First-principles data

BaCuGe2 in R-3m by GGA-PBEsol => C$_{33}$ 94.00 GPa, C$_{44}$ 47.06 GPa, isotropically averaged Drude plasma energy 4.218 eV, unscreened plasma energy in the basal plane 4.542 eV, intraband plasma energy for polarisation parallel to the c axis 3.482 eV, direction-averaged ρλ 20.07 10⁻¹⁶ Ω m²
Li$_{2}$Ga$_{2}$Se$_{3}$Te in C2, +2% biaxial strain in the (010) plane, other dimensions held by r²SCAN => ε(0) 8.7
Tl$_{2}$SCl$_{6}$ in Immm by GGA-PBEsol => hole effective mass m$_{h}$* harmonically averaged over directions 1.152 mₑ, G$_{Hill}$ 9.83 GPa, E$_{VRH}$ 25.33 GPa, isotropic Poisson ratio (VRH) 0.288, v$_{L}$ (polycrystal) 2.607 km/s
ordered Ta$_{1.25}$Nb$_{0.75}$Pt in I4mm by HSE => average volume per atom 17.1 A^3/atom
NiAuSn4 in P4/mmm by GGA-PBEsol => average volume per atom 22.3 A^3/atom
LaYCN$_{2}$O$_{2}$ in P3m1, at 10 GPa by r²SCAN => softest optical mode frequency at q = 0 (negative if unstable) 100.3 cm-1
BeMn$_{3}$Se$_{4}$ in Cm by HSE => average volume per atom 23.5 A^3/atom
ScCu$_{2}$Si$_{2}$ in I4/mmm by SCAN => average volume per atom 14.3 A^3/atom
MgAl$_{2}$Se$_{4}$ in R-3m by rev-vdW-DF2 => formation energy per atom -0.99 eV atom⁻¹
GaAl$_{2}$As$_{2}$Sb in P3m1 by sX-LDA => average volume per atom 23.9 A^3/atom
SrTiSb in I4/mmm, +1% biaxial strain in the (110) plane by r²SCAN => softest optical mode frequency at q = 0 (negative if unstable) 78.39 cm-1
Ti3Cu2 in I4/mmm, at 2 GPa by r²SCAN => electronic DOS in a window of about ±0.2 eV centered on the Fermi energy 1.018 states/eV per atom
NbV2Si6 in C222 by N12 => average volume per atom 13.2 A^3/atom
Hg$_{3}$ZnSTe$_{3}$ in R3m by r²SCAN => formation energy per atom -0.29 eV atom⁻¹
CuCd$_{2}$GaSe$_{4}$ in I-4, -3.6% biaxial strain in the (110) plane, other dimensions held by HSE (remark: without LO-TO splitting) => top zone-centre optical mode 271 cm-1
WRuNi2 in I4/mmm by HISS => aggregate shear-wave velocity V$_{S}$ 3.043 km/s, Θ$_{D}$ (elastic) 441.0 K
BeZnI2Br2 in C2 by TASK => hole effective mass m$_{h}$* harmonically averaged over directions 1.865 mₑ
famatinite Cu3SbS4 in I-42m by r²SCAN+SOC (remark: doubtful: it includes the strain energy of another functional's geometry) => formation energy per atom -0.33 eV atom⁻¹ [lab value: formation enthalpy -248 kJ/mol, or -0.321 eV/atom (powder, 298 K, EMF)]
LaIr in P63/mmc by GGA-PBEsol => basal-plane ρλ 26.68 10⁻¹⁶ Ω m², ρ$_{0λ}$ along c 23.01 10⁻¹⁶ Ω m²
Ta$_{3}$VNb$_{2}$Ru$_{2}$ in Fmmm by HSE => electronic DOS in a window of about ±0.4 eV centered on the Fermi energy 0.449 states/eV per atom, highest Γ-point phonon frequency of the simulation cell 279.1 cm-1, ΔH$_{mix}$ relative to Ta$_{2}$NbRu (P4/mmm) and V$_{2}$NbRu (P4/mmm) 35.37 meV atom⁻¹
NaMgAs in F-43m by r²SCAN => formation energy per atom -0.72 eV atom⁻¹
CdLaAg$_{2}$ in R-3m by DFT-LDA => average volume per atom 22.0 A^3/atom
sinoite (Si$_{2}$N$_{2}$O), +1.6% biaxial strain in the (100) plane by HSE => calculated band gap 6.42 eV
VPt3 in Pm-3m by HSE => electronic DOS in a window of about ±0.2 eV centered on the Fermi energy 0.456 states/eV per atom, spin polarization near E$_{F}$ 51.26 %, largest local magnetic moment (spin contribution) 1.941 μB [lab value: VPt3 (phase not stated): ordered moment 1 μB (for V, 1.7 K, atomically ordered)]